{"compound": "Ta3W2Zr", "space_group": "P4/mmm", "method": "LDA", "volume [Å³ per atom]": 17.2}
{"compound": "ordered AlP0.5Sb0.5", "space_group": "P3m1", "system": "-1.5% uniaxial strain along [11-20]", "method": "PET-OMat-S (machine-learned potential)", "mean lattice thermal conductivity at 300 K [W/(m K)]": 24.91, "lattice thermal conductivity across the c axis at 300 K [W/(m K)]": 28.16, "lattice thermal conductivity along the c axis at 300 K [W/(m K)]": 18.40, "mean lattice thermal conductivity at 300 K with a single isotope of each element [W/(m K)]": 25.29}
{"compound": "As2BaMg2O8", "space_group": "R-3", "system": "at 1.5 GPa", "method": "r2SCAN+D4", "remark": "without LO-TO splitting", "top optical phonon [cm⁻¹]": 918}
{"compound": "PdS2V", "space_group": "P-6m2", "method": "LDA+SOC", "volume [Å³ per atom]": 14.8}
{"compound": "CdHgSTe", "space_group": "Pmm2", "method": "WC", "calculated band gap [eV]": 0.00}
{"compound": "As2C2Nb3Ta", "space_group": "P3m1", "method": "r2SCAN", "density of states within about 0.2 eV of the Fermi level [states/eV per atom]": 0.323}
{"compound": "Sc2Ni2Pb", "space_group": "Immm", "method": "optB88-vdW", "remark": "doubtful: it includes the strain energy of another functional's geometry", "energy of formation [eV per atom]": -0.44}
{"compound": "cubic CaF6Zr", "space_group": "Fm-3m", "system": "+1.6% biaxial strain in the (001) plane", "method": "MACE-MPA-0 (machine-learned potential)", "volume [Å³ per atom]": 20.8}
{"compound": "OZn", "space_group": "I4/m", "method": "PET-MAD-S 1.6 (machine-learned potential)", "volume [Å³ per atom]": 14.0, "expt.": "OZn (P63mc): volume = 11.90 Å³/atom (293 K, diffraction)"}
{"compound": "Bi4Se4Br3Cl", "space_group": "Cm", "method": "LDA", "hole mass (harmonic mean over directions) [m_e]": 0.672}
{"compound": "O6ScSr2Ta", "space_group": "P4/mmm", "system": "on the lattice of Ba2ScTaO6", "method": "HSE06", "mean distance to the nearest neighbour [Å]": 2.182, "mean distance from the Sr site to its 12 nearest neighbours [Å]": 2.913}
{"compound": "Heusler TiCo2Al", "space_group": "Fm-3m", "method": "HSE06", "remark": "doubtful", "net moment [μB per atom]": 0.25, "expt.": "saturation moment per atom = 0.177 μB (L2_1)"}
{"compound": "SrCa2Bi2", "space_group": "P-3m1", "method": "N12-SX", "calculated band gap [eV]": 1.29}
{"compound": "hexagonal B2Hf", "system": "+2% uniaxial strain along [1-100]", "method": "rVV10", "lowest optical phonon at the zone centre (negative if imaginary) [cm⁻¹]": 420.3}
{"compound": "HgHI", "space_group": "P1", "method": "SG4", "calculated smallest direct gap [eV]": 1.644}
{"compound": "Ca4F4SSe", "space_group": "C2/m", "method": "PBEsol", "remark": "without LO-TO splitting", "top optical phonon [cm⁻¹]": 319}
{"compound": "L12 AgPt3", "system": "-1.6% uniaxial strain along [001]", "method": "PBEsol", "volume [Å³ per atom]": 15.2, "expt.": "unstrained AgPt3 (Pm-3m): volume = 14.83 Å³/atom (diffraction)"}
{"compound": "Al2BaSe2Te2", "space_group": "Cccm", "method": "PET-MAD-S 1.6 (machine-learned potential)", "volume [Å³ per atom]": 32.9}
{"compound": "Br2Ca", "space_group": "R-3m", "method": "rev-vdW-DF2", "lowest optical phonon at the zone centre (negative if imaginary) [cm⁻¹]": 98.92, "mean lattice thermal conductivity at 300 K [W/(m K)]": 2.855, "lattice thermal conductivity across the c axis at 300 K [W/(m K)]": 3.809, "mean lattice thermal conductivity at 300 K with a single isotope of each element [W/(m K)]": 2.876}
{"compound": "CuC4N2H4Cl2", "space_group": "C2/m", "system": "at 6 GPa", "method": "HSE06+D3(BJ)", "lowest optical phonon at the zone centre (negative if imaginary) [cm⁻¹]": 126.2}
{"compound": "In2Al2AsSb3", "space_group": "R3m", "method": "HSE06", "volume [Å³ per atom]": 30.4}
{"compound": "Cd6Se3Te2S", "space_group": "P31m", "method": "SG4", "highest zone-centre vibration of the computed cell [cm⁻¹]": 269.7, "energy of mixing from Cd2SeTe and Cd2SeS in the P3m1 structure [meV/atom]": -4.036}
{"compound": "Co2NiAl", "space_group": "P4/mmm", "system": "at 3 GPa", "method": "HSE06", "calculated band gap [eV]": 0.00}
{"compound": "BiSb3P4O4", "space_group": "P1", "method": "M06-SX", "calculated band gap [eV]": 1.63}